DFT results

V4Cr2Mn3 (#164) by DFT-r2SCAN -> heat of formation 0.0 eV per atom
Ca2Ni (#62) by DFT-HSE06 (remark: doubtful: it includes the strain energy of another functional's geometry) -> heat of formation -0.1 eV per atom
Fe5Co2Rh (#139) by DFT-r2SCAN -> heat of formation -0.2 eV per atom
Y5Sn3 (#140) by optPBE-vdW (remark: doubtful: it includes the strain energy of another functional's geometry) -> heat of formation -0.7 eV per atom; vs experiment: Y5Sn3 (P63/mcm): formation enthalpy -582.4 kJ/mol (calorimetry)
RbBrF2 (#166) by DFT-HSE06 -> heat of formation -1.8 eV per atom
Ba2CaPbSe4 (#10) by DFT-PBEsol -> heat of formation -1.7 eV per atom
HfTi2Ga2 (P4/mbm) by DFT-PBEsol -> heat of formation -0.5 eV per atom
ordered In0.5Al0.5S (#12) by MS2 (remark: doubtful: it includes the strain energy of another functional's geometry) -> heat of formation -0.9 eV per atom
Cu12Ga3Ge (#42) by DFT-PBEsol -> heat of formation -0.1 eV per atom
CaO2 (C2/c) by DFT-HSE06 -> heat of formation -2.0 eV per atom; vs experiment: CaO2 (CaC2 type, I4/mmm): formation enthalpy -157.5 kcal/mol (298 K)
Cs4Au4I3Br9 (Amm2) by DFT-PBEsol -> heat of formation -1.0 eV per atom
Ca2Rh (#140) by TM (remark: doubtful: it includes the strain energy of another functional's geometry) -> heat of formation -0.2 eV per atom